Calculated properties

Crystal  Symmetry  Case  experimental value  Theory  Remark  Result
wurtzite Si0.5Ge0.5  -  [11-20] axis strained by -4.5%, remaining dimensions unchanged  Si0.5Ge0.5 (diamond-type random alloy, Fd-3m): highest zone-centre phonon 490 cm⁻¹ (film, 300 K, Raman scattering)  PET-OMAD-S (machine-learned potential)  without LO-TO splitting  top optical phonon 421 cm⁻¹
PbCuPF  P4/mmm  -  -  DFT (r2SCAN)  -  density 7.063 g/cm³; mean distance to the nearest neighbour 2.292 Å; lattice constant a 4.056 Å; lattice constant c 4.584 Å; mean distance from the Pb site to its 2 nearest neighbours 2.292 Å
HfPtS4  P2/m, #10  under biaxial strain of +1.2% in the (100) plane  -  hybrid DFT (HSE06)  -  calculated band gap 1.37 eV
ordered W0.5Mo0.5O3  P4mm, #99  P = 3 GPa  -  DFT-PBEsol  -  calculated smallest direct gap 0.164 eV
SiH  P-3m1  -1% biaxial strain in the (0001) plane  -  GW (G0W0@PBE)  -  calculated band gap 3.04 eV
hexagonal close-packed molybdenum  -  -  Mo (Im-3m): volume 15.57 Å³/atom (diffraction)  MS2  -  volume 15.9 Å³ per atom
TiO2  P21/c  on the lattice of HfO2  unstrained TiO2 (phase not stated): band gap 3.0 eV (bulk)  hybrid DFT (HSE06)  -  calculated band gap 4.11 eV
Co7Ge6Hf4  Im-3m, #229  biaxially strained by +2.4% in the (110) plane, cell otherwise fixed  -  DFT-PBEsol  -  mean distance to the nearest neighbour 2.497 Å; shortest distance from Co to its first shell of neighbours 2.395 Å; longest distance from Co to its first shell of neighbours 2.540 Å
Hf2Zr2C3N  R-3m  -  -  DFT-PBEsol  -  volume 12.3 Å³ per atom
Al2PtRh  P4/mmm, #123  P = 12 GPa  -  DFT (LDA)  -  density of states within about 0.2 eV of the Fermi level 0.389 states/eV per atom
ordered Sc0.75In0.25N  Pm-3m, #221  -  -  MACE-MPA-0 (machine-learned potential)  without LO-TO splitting  top optical phonon 492 cm⁻¹
In2AlN3  Cmc21  +3% biaxial strain in the (001) plane  -  DFT-PBE  -  calculated smallest direct gap 0.456 eV